DFT results

With DFT (r2SCAN), we obtain for Zn₄Y₃KTe₂ (R3̄m) an average volume per atom of 26.2 A^3/atom.

With DFT (r2SCAN), we obtain for RhKO₂ (R3̄m) a formation energy per atom of -1.28 eV atom⁻¹.

Calculations on cubic spinel In₂CdO₄ with r²SCAN with independent particles and HSE06's gap, where absorption reaches 1 per μm (remark: by direct transitions alone, 0.41 eV above the indirect gap) yield an absorption onset (α = 1 μm⁻¹) of 2.93 eV.

With DFT (r2SCAN), we obtain for YThRh6H2 (Fm-3m) an average volume per atom of 13.8 A^3/atom.

With r²SCAN+rVV10, we obtain for ordered K₀.₅Na₀.₅H (P6₃/mmc) an average volume per atom of 17.5 A^3/atom.

With r²SCAN+rVV10, we obtain for LiH₃Se₂ (C2/m) an electron effective mass m* of 0.47 mₑ.

With DFT (r2SCAN), we obtain for Zn₂Tm (Imma) an average volume per atom of 18.8 A^3/atom. In the lab, it shows a volume of 19.50 Å³/atom (diffraction).

With r²SCAN+rVV10, we obtain for ZnIr2S4 (Fd-3m) a density of 7.77 g/cm³, an energy above the convex hull of competing phases of 18 meV per atom and an atomisation energy per atom of 4.80 eV atom⁻¹.

Calculations on In₇Nb₂C (R3̄m) (wavelength: 633, thickness: 10) with PBEsol, for the best-conducting or the mean polarisation yield a lowest plasmon energy for the most conductive or the average polarisation of 12.77 eV.

Calculations on LiIO3 (Pna21) with DFT (r2SCAN) yield a total magnetic moment per atom of 0.00 Bohr magnetons per atom.

With r²SCAN+rVV10, we obtain for ScAgTe₂ (P3̄m1) an average volume per atom of 26.1 A^3/atom.

Calculations on Ir₃YB (Pm3̄m) with DFT (r2SCAN) yield a solar absorption efficiency of a flat surface of 50 %, a plasmonic FOM (−Re ε/Im ε) at 633 nm of 0.00, a R at 633 nm of 43 %, a luminous transmittance in daylight (10 nm film) of 23 %, a polarization contrast in reflectance at 633 nm of 0 points and a mean interband contribution to Im ε between 800 and 2500 nm of 18.6.

With BEEF-vdW, we obtain for SrTeO3 (P1) a formation energy per atom of -1.96 eV atom⁻¹.

With DFT (r2SCAN), we obtain for Be₃Rh₂Sc (P6/mmm) (remark: the magnetic order is undecided) a maximum on-site magnetic moment of 0.17 μ_B, a spontaneous magnetization of 0.06 T, a magnitude of the spin polarization at the Fermi level of 9 % and a FM stabilisation energy against the most favourable competing order of 3 meV per magnetic atom.

Calculations on TiHg₂Te₄ (I4̄) with r²SCAN+rVV10 (remark: without LO-TO splitting) yield a highest Γ-point phonon frequency of 283 cm^-1.

Calculations on Hg₂SiF₆ (R3m) with DFT (r2SCAN) yield a total magnetic moment per atom of 0.00 Bohr magnetons per atom.